Calculated properties

compound  space group  system  theory  remark  result  lab value
ZnPbSn2O6  R3, No. 146  -  r2SCAN meta-GGA  -  formation energy from the elements -1.6 eV per atom  -
Ba2Hf13O22  Cmce, No. 64  in the Ba2Ti13O22 lattice  r2SCAN meta-GGA  -  calculated electronic band gap 0.0 eV  -
C3H9ClSi  P21/m  +3% biaxial strain in the (100) plane, other dimensions held  r2SCAN+D3(BJ)  -  CBM effective mass 0.54 m_0  -
MgMnRu4Ga2  Immm, No. 71  -  OFR2  -  total magnetic moment per atom 0.2 μ_B/atom  -
BeNaAgSiSe4  C2, No. 5  -  DFT (PBEsol)  -  hole effective mass (harmonic mean over directions) 1.605 m_0; energy per atom referenced to the I-4-ordered phase with 100% unlike pairs 30.32 meV/atom  -
MnN2Se2  P-3m1  -  r2SCAN+rVV10  -  electronic density of states near the Fermi level (within about 0.2 eV) 0.127 states/eV per atom; spin polarisation in the vicinity of the Fermi level 95.03 %; maximum local spin moment 3.331 μ_B  -
PtAu  Pm-3m, No. 221  -  r2SCAN meta-GGA  -  volume per atom 16 A^3/atom  -
HfZr2VTe8  P2/m, No. 10  -  r2SCAN+rVV10  -  total magnetic moment per atom 0.1 μ_B/atom  -
Sr2LuFeO6  Fm-3m  -2% biaxial strain in the (001) plane  TM  not the ground state  maximum local spin moment 2.311 μ_B  -
CaZnSiGeN4  I-4, No. 82  -1% (001) biaxial strain  r2SCAN meta-GGA  -  energy relative to the unstrained structure 0.890 meV/atom; mean in-plane stress σ∥ (positive = tensile) -1.238 GPa  -
TiPt2S2Se4  P3m1  -  r2SCAN+D3(BJ)  -  calculated density 7.200 g/cc; mean nearest-neighbour (NN) spacing 2.473 Å; a-axis lattice constant 3.615 Å; unit cell dimension c 16.66 Å; avg. NN distance at the Ti site (6 neighbors) 2.516 Å  -
FeAgCu2  I-4m2, No. 119  -  HSE06 hybrid DFT  -  total magnetic moment per atom 0.8 μ_B/atom  -
Rh3IrAl4  P4/mmm, No. 123  +2% (110) biaxial strain  r2SCAN meta-GGA  -  calculated electronic band gap 0.0 eV  -
fcc copper  -  -  WC  -  electronic density of states near the Fermi level (within about 0.2 eV) 0.299 states/eV per atom; mean Fermi speed 10.88 10⁵ m/s  -
yttrium platinum borocarbide (YPt2B2C)  I4/mmm, No. 139  +2% [001] uniaxial strain  r2SCAN meta-GGA  -  volume per atom 13 A^3/atom  -
zirconium(IV) molybdate (ZrMo2O8)  C2/m, No. 12  +0.8% [001] uniaxial strain  vdW-DF-cx  -  hole effective mass (harmonic mean over directions) 2.190 m_0  -
C14H4Se12  P2_1, No. 4  in the C14H4S12 lattice  HSE06+D3  -  calculated Eg^dir 1.737 eV; hole effective mass (harmonic mean over directions) 0.910 m_0  -
NbCr3Al2C2  P3m1, No. 156  -3% (0001) biaxial strain  r2SCAN+rVV10  doubtful: the average over energy may be far from the value at the Fermi level itself, and can even change the other way  electronic density of states near the Fermi level (within about 0.2 eV) 0.630 states/eV per atom  -
TaW4MoAs6  P3m1  -  r2SCAN meta-GGA  -  volume per atom 18 A^3/atom  -
PdPt5Ge3  Amm2, No. 38  -  r2SCAN meta-GGA  -  volume per atom 15 A^3/atom  -
zinc-blende magnesium telluride  -  -  HSE06+D3  -  calculated electronic band gap 3.3 eV  band gap 3.5 eV (quoted in the Experimental column of Table 1)
LiHg2AlSe4  I-42m  -  DFT (PBEsol)  -  calculated Eg^dir 0.722 eV  -
Co3Ni4Pd  P2/m  -  PET-OMat-S (machine-learned potential)  -  lowest zone-centre optic mode frequency (negative when imaginary) 133.3 1/cm  -
KSrBi  P4/nmm, No. 129  -  DFT (PBEsol)  without LO-TO splitting  maximum zone-center phonon frequency (no LO-TO splitting) 131 1/cm  -
Sc2TeS  P4/mmm, No. 123  -  DFT-LDA  -  electronic density of states near the Fermi level (within about 0.2 eV) 0.608 states/eV per atom; mean Fermi speed 5.964 10⁵ m/s; G_Hill 41.79 GPa; polycrystalline Young's modulus (Hill) 108.7 GPa; elastic modulus C11 147.3 GPa; elastic modulus C12 100.6 GPa  -
PbHg2STe2  P3m1, No. 156  -  vdW-DF-cx  -  calculated electronic band gap 0.2 eV  -
Ta4Co3  P6/mmm  -  EAM (force field)  -  K0 154 GPa  -
Pt5LiAg2  I4/mmm, No. 139  +1.5% (001) biaxial strain  r2SCAN meta-GGA  -  lattice strain Δd/d0 of the (001) planes -1.774 %  -
orthorhombic silicon(IV) sulfide  -  -1% [001] uniaxial strain  HSE06+D3  -  calculated electronic band gap 4.0 eV  -
CuAg5  Cmmm, No. 65  -3% (001) biaxial strain  EAM (force field)  -  volume per atom 16 A^3/atom  -
Nb8Ta3AlMo4  Pm-3m, No. 221  -  r2SCAN meta-GGA  -  reflectivity R(λ = 589 nm) 60.18 %; refractive index at 193 nm 1.001; imaginary refractive index (193 nm) 3.043  -
SnGeSe2  Pmn2_1, No. 31  -0.5% [100] uniaxial strain  r2SCAN meta-GGA  -  hole effective mass (harmonic mean over directions) 0.281 m_0  -